First-principles data

DFT-r2SCAN predicts that PbTiS$_3$ (P4mm, #99) has a formation energy of -1.1 eV per atom.
SevenNet-l3i5 (machine-learned potential) predicts that MgGeO$_2$ (R-3m, #166) has a formation energy of -1.6 eV per atom.
GLLB-SC gives MgGeN$_2$ (I-42d, #122) a computed smallest direct gap of 4.536 eV. In experiments on MgGeN2 (Pna21), the band gap is 4.28 eV (film, optical transmittance).
WC gives cubic GaP a hole mass (harmonic mean over directions) of 0.197 m_e. In experiments on GaP (F-43m), the hole mass is 0.67 m_e (300 K).
GFN1-xTB (tight binding) gives B2NAs (P-4m2) (+1% biaxial strain in the (001) plane) an energy relative to the unstrained cell of 2.558 meV/atom and a mean in-plane stress, positive in tension of 4.218 GPa.
DFT-PBEsol gives Ca2ZnN2 (I4/mmm) (remark: without LO-TO splitting) a highest zone-center phonon frequency of 679 cm⁻¹.
MACE-MPA-0 (machine-learned potential) gives IrCu (P4/mmm) a formation energy of 0.3 eV per atom.
DFT-PBEsol predicts that RuVN2 (P-6m2) (remark: without LO-TO splitting) has a highest zone-center phonon frequency of 626 cm⁻¹.
PET-MAD-S 1.6 (machine-learned potential) gives Ti$_3$AlB (Pm-3m, #221) a volume of 15 Å³ per atom.
DFT-PBEsol gives zinc-blende AlAs (F-43m) (-0.8% biaxial strain in the (111) plane) a volume of 23 Å³ per atom. As measured, unstrained AlAs (F-43m) has a volume of 22.67 Å³/atom (diffraction).
DFT-r2SCAN gives rock-salt LaS an electron-phonon coupling constant λ of 0.421 and an electrons' mean free path at 300 K of 6.526 nm.
DFT (LDA) gives zinc-blende CdTe ((001)-plane biaxial strain: +1.5%, cell clamped out of plane) a hole mass (harmonic mean over directions) of 0.117 m_e, an energy relative to the unstrained cell of 4.014 meV/atom and a mean in-plane stress, positive in tension of 1.407 GPa. Experimentally, unstrained CdTe (F-43m) has a hole mass of 0.72 mₑ (of the heavy hole).
PET-OMAD-S (machine-learned potential) gives AgMo$_3$ (Pm-3m, #221) a bulk modulus of 231 GPa.
DFT-PBEsol gives W$_2$IrPt (Pmm2, #25) (remark: without LO-TO splitting) a highest zone-center phonon frequency of 192 cm⁻¹.
rev-vdW-DF2 gives antifluorite Na$_2$O (pressurized to 5 GPa) a computed smallest direct gap of 2.317 eV.
DFT-HSE06 predicts that LiF (Fm-3m, #225) has a computed smallest direct gap of 11.59 eV. As measured, it has a band gap of 13.6 eV (direct, at zone centre).
PBE+D3(BJ) gives 2H-SnS$_2$ (P-3m1, #164) (remark: without LO-TO splitting) a highest zone-center phonon frequency of 334 cm⁻¹. Experiment gives SnS2 (P-3m1) a highest zone-centre phonon of 339 cm⁻¹ (single crystal, room-temperature far-infrared reflectivity).
DFT-PBE gives B2 RhIn a volume of 17 Å³ per atom. Experiment gives it a volume of 16.32 Å³/atom (diffraction).
PET-OMAD-S+D3(BJ) (machine-learned potential) gives B3 BeSe (+0.75% axial strain in the [111] direction) an energy relative to the unstrained cell of 0.422 meV/atom and a uniaxial stress, positive in tension of 1.147 GPa.
PBEsol on HSE06 bands + SOC gives rock-salt SrS an electron mobility at 300 K (mean over directions) of 55.85 cm²/(V s), an electron mobility at 300 K (in the strained plane, on average) of 55.85 cm²/(V s) and an electron mobility at 300 K (normal to the strained plane) of 55.85 cm²/(V s).
PBE0 predicts that Ca2TeSe (P4/mmm) (remark: doubtful: it includes the strain energy of another functional's geometry) has an energy of mixing from CaSe and CaTe in the Fm-3m structure of 46.69 meV/atom.
HSE03 predicts that PbAlGeH (P3m1, #156) has a computed band gap of 0.0 eV.
DFT-PBEsol predicts that hcp Zn (pressurized to 20 GPa) has a density of states within about 0.2 eV of the Fermi level of 0.184 states/eV per atom, a mean Fermi velocity of 11.48 10⁵ m/s, a Drude plasma energy (mean over directions) of 8.026 eV, a Drude plasma energy (in the basal plane) of 7.173 eV, a Drude plasma energy (along c) of 9.505 eV and a resistivity times mean free path, ρλ (mean over directions) of 10.70 10⁻¹⁶ Ω m². In experiments on Zn (P63/mmc) at ambient pressure, the plasma energy is 10.01 eV and the plasma energy is 10 eV.
DFT-PBEsol gives 2H-AlN ((0001)-plane biaxial strain: +2%, cell clamped out of plane) a mean electron effective mass of 0.28 electron masses.